Simulation summary

cubic lutetium dihydride, +0.75% equibiaxial strain in (001); PET-MAD-S 1.6 (machine-learned potential) (remark: without LO-TO splitting); highest-frequency Γ mode without LO–TO splitting: 1232 cm-1; vs experiment: unstrained LuH2 (Fm-3m): highest zone-centre phonon 1200 cm⁻¹ (powder, Raman spectroscopy)
löllingite (iron diarsenide), P = 10 GPa; HSE06; computed band gap: 1.3 eV; vs experiment: FeAs2 (marcasite/loellingite type, Pnnm) at ambient pressure: band gap 0.2 eV (300 to 550 K, thermal gap, from slope Eg/2kT, resistivity vs temperature)